Simulation summary

PBEsol run on NaFeO2 in C2/m, -1% biaxial strain in the (001) plane finished: perpendicular strain ε_⊥ along the (001) normal = 0.554 %
HSE06@PBE run on Mo2SSe3 in P-3m1, +0.75% biaxial strain in the (0001) plane finished: computed band gap E_g = 1.01 eV
SevenNet-0 (machine-learned potential) run on ZrW2TiSi4 in #25, (100) in-plane biaxial strain of +1%, no out-of-plane cell relaxation finished: ΔE vs. the undeformed cell = 4.766 meV atom⁻¹, avg. in-plane stress (+ = tension) = 4.557 GPa
r²SCAN run on Ni3In2Sb2 in #12, (001) plane strained biaxially by -1.5% finished: a = 12.18 Å, lattice parameter b = 4.042 Å, cell length c = 5.156 Å, D_calc = 8.681 g/cc, average nearest-neighbor distance = 2.535 Å, minimum first-shell coordination distance d_min of Ni = 2.468 Å
SevenNet-0 (machine-learned potential) run on Al4As3Sb in #160, at 2 GPa finished: cell volume per atom = 24.3 Å^3/atom
PBE run on TlPbI3 in #221 finished: m_h* (harmonic average over directions) = 0.135 m0, arithmetic mean of the Voigt and Reuss shear moduli = 5.36 GPa, isotropic Young's modulus in the Voigt–Reuss–Hill (VRH) scheme = 14.41 GPa, C11 = 37.56 GPa, C12 = 4.36 GPa
LDA run on rock-salt KCl in #225 finished: Poisson's ratio ν_H in the Hill approximation = 0.294, polycrystalline longitudinal elastic wave velocity v_l = 4.284 km s⁻¹, v_t (polycrystal) = 2.316 km s⁻¹, Debye characteristic temperature from elastic data = 252.6 K; vs lab value: Poisson's ratio 0.28, longitudinal speed of sound 3.88 km/s (sylvite, isotropic polycrystal average), transverse speed of sound 2.19 km/s (300 K, isotropic average from single-crystal constants), Debye temperature 235 K (cubic)
optB88-vdW run on cubic GeS in #225, at 7.5 GPa finished: cell volume per atom = 18.9 Å^3/atom; vs lab value: GeS (Pnma) at ambient pressure: volume 20.48 Å³/atom (diffraction)
PET-OMat-S+D3(BJ) (machine-learned potential) run on In8PAs7 in #146, +0.75% uniaxial deformation along [1-100] finished: ΔE vs. the undeformed cell = 0.271 meV atom⁻¹, uniaxial stress (+ tensile, − compressive) = 0.471 GPa
r2SCAN+rVV10 run on face-centered cubic Au finished: cell volume per atom = 17.4 Å^3/atom; vs lab value: volume 16.88 Å³/atom (293 K, diffraction)
PBE run on WPt in #51, (100) plane strained biaxially by -2% finished: computed band gap E_g = 0.00 eV
EAM (force field) run on TiCu in #187 (remark: doubtful: it relaxed to a cell whose proportions differ from the given one's by over 8%) finished: K_0 = 97 GPa
r²SCAN run on Sr2CrOF6 in #9 finished: magnetic moment per atom = 0.20 μB per atom
SevenNet-0+D3(BJ) (machine-learned potential) run on BiVC2 in #186, (0001) plane strained biaxially by -1.2% (remark: doubtful: it relaxed to a cell whose proportions differ from the given one's by over 8%; without LO-TO splitting) finished: highest optical phonon frequency at Γ = 829 cm^-1
PBE+D3 run on LiSbO2 in #156, at 2 GPa finished: computed minimum vertical band gap = 1.617 eV
SevenNet-l3i5+D3(BJ) (machine-learned potential) run on InAlO3 in #8 finished: minimum optical phonon frequency ω_min at the Γ point (imaginary modes negative) = 91.34 cm^-1
r²SCAN run on RuCoSi4 in #166 (remark: doubtful: it includes the strain energy of another functional's geometry) finished: formation energy = -0.33 eV/atom
LDA run on ZrWS4 in P-6m2 finished: cell volume per atom = 18.9 Å^3/atom
PBE run on In5GaP6 in P31m finished: D_calc = 4.515 g/cc, average nearest-neighbor distance = 2.498 Å, a = 7.190 Å, cell length c = 6.815 Å, average nearest-neighbor distance at the 4-coordinate In site = 2.577 Å
LDA run on Al2SeS in #187, (0001) plane strained biaxially by +1.5% finished: computed minimum vertical band gap = 1.826 eV
GFN1-xTB (tight binding) run on SnGeSi in P3m1, -3% uniaxial strain along [11-20] finished: ΔE vs. the undeformed cell = 4.993 meV atom⁻¹, uniaxial stress (+ tensile, − compressive) = -1.978 GPa
PBEsol run on perovskite KNiF3 in #221 finished: cell volume per atom = 12.6 Å^3/atom
PBE run on TiVO3 in #148, (0001) plane strained biaxially by +1% (remark: not the ground state) finished: maximum site-projected spin moment = 1.461 Bohr magnetons, ΔE vs. the undeformed cell = 1.789 meV atom⁻¹, avg. in-plane stress (+ = tension) = 2.614 GPa
HSE06 run on In4SbAs3 in P-43m finished: computed band gap E_g = 0.00 eV